Formula & Space group & System & Theory & Remark & Result & measured \\
\hline
triclinic AsCaP2 & P-1 & - & DFT-r2SCAN & doubtful & electron effective mass 0.35 m₀ & - \\
rhombohedral AgAsI6Li2 & R-3 & - & MACE-MPA-0 (machine-learned potential) & - & Voigt–Reuss–Hill shear modulus 6.77 GPa; modulus of elasticity (Hill average) 17.84 GPa; C11 30.55 GPa; C12 11.05 GPa; C13 10.07 GPa; C33 24.88 GPa & - \\
tetragonal LiNbPt2 & P4/mmm & - & MACE-MPA-0 (machine-learned potential) & - & C44 88.18 GPa; Hill-averaged Poisson ratio 0.273; isotropic aggregate VP 4.042 km/s; isotropic aggregate VS 2.260 km/s; θD from the mean sound velocity 304.8 K & - \\
monoclinic Hf2InTe4 & P2/m & +3% uniaxial strain along [010] & SevenNet-l3i5 (machine-learned potential) & - & ΔE vs. the undeformed cell 3.432 meV atom⁻¹; tension-positive uniaxial stress 1.052 GPa & - \\
monoclinic CdIr5La2Pt & Cm & at 10 GPa & BEEF-vdW & - & D(E) averaged from about 0.2 eV below to about 0.2 eV above EF 0.908 states/eV per atom & - \\
tetragonal Ni2Si5Zr & I4/mmm & - & DFT-r2SCAN & - & cell volume per atom 13.7 A^3/atom & - \\
orthorhombic ordered Mo0.75W0.25Te2 & Imm2 & -0.75% biaxial strain in the (010) plane & MS2 & - & harmonic mean of the directional hole effective masses 0.642 m₀ & - \\
Pd5TlSb & P4/mmm & - & revTPSS & doubtful: it includes the strain energy of another functional's geometry & ΔHf -0.34 eV/atom & - \\
tetragonal Bi2Cr2Ra & I4/mmm & at 2 GPa & TM & - & net magnetization 0.00 μ_B/atom & - \\
rhombohedral HgMg3S7Zn3 & R3m & - & DFT-r2SCAN & - & electron effective mass 0.25 m₀ & - \\
monoclinic AlBNP & C2/m & - & MN15-L & - & calculated lowest direct band-gap energy E_dir 1.882 eV & - \\
tetragonal Ba2CoF6 & I4/mmm & - & DFT-PBEsol & - & cell volume per atom 14.6 A^3/atom & - \\
Ca2CuF8 & C2/m & - & DFT-HSE06 & - & net magnetization 0.09 μ_B/atom & - \\
tetragonal AlCa2GaN2 & P4mm & on the lattice of Ca2InGaN2 & DFT-HSE06 & doubtful: the k-mesh, or the interpolation on it, may be too coarse & D(E) averaged from about 0.2 eV below to about 0.2 eV above EF 0.109 states/eV per atom & - \\
tetragonal La4Se3Sn & I4/mmm & -2.25% uniaxial strain along [110] & PET-OMat-S (machine-learned potential) & - & cell volume per atom 30.1 A^3/atom & - \\
tetragonal AlCd2O4 & I4/mmm & - & r2SCAN+D4 & doubtful: it includes the strain energy of another functional's geometry & ΔHf -1.74 eV/atom & - \\
monoclinic VW2 & P21/m & - & DFT-r2SCAN & - & D(E) averaged from about 0.2 eV below to about 0.2 eV above EF 0.584 states/eV per atom & - \\
BaSrIn4O8 & Pm & at 4 GPa & DD-RSH-CAM & - & calculated band gap Eg 4.93 eV & - \\
tetragonal C4CoCuN4Se4 & I-4 & - & DFT-r2SCAN & doubtful: it includes the strain energy of another functional's geometry & ΔHf 0.26 eV/atom & - \\
cubic H6Rb2Si & Fm-3m & -3% biaxial strain in the (111) plane & r2SCAN0 & - & cell volume per atom 14.1 A^3/atom & - \\
tetragonal AgMgP & P4/nmm & - & DFT-PBEsol & - & Voigt–Reuss–Hill shear modulus 36.00 GPa; modulus of elasticity (Hill average) 95.05 GPa; C11 138.6 GPa; C12 45.57 GPa; C13 71.74 GPa; C33 141.8 GPa & - \\
tetragonal BiNaS2 & I41/amd & -0.5% uniaxial strain along [110] & DFT-PBEsol & - & calculated lowest direct band-gap energy E_dir 0.882 eV & BiNaS2 (alloy, Fm-3m): band gap 1.4 eV (nanostructure, optical absorption) \\
L12 AgPt3 & - & -0.5% uniaxial strain along [110] & WC & doubtful & D(E) averaged from about 0.2 eV below to about 0.2 eV above EF 0.944 states/eV per atom & - \\
monoclinic Co2Mn8PdPt & C2/m & on the lattice of Co2PdPtNi8 & DFT-r2SCAN & - & net magnetization 2.30 μ_B/atom & - \\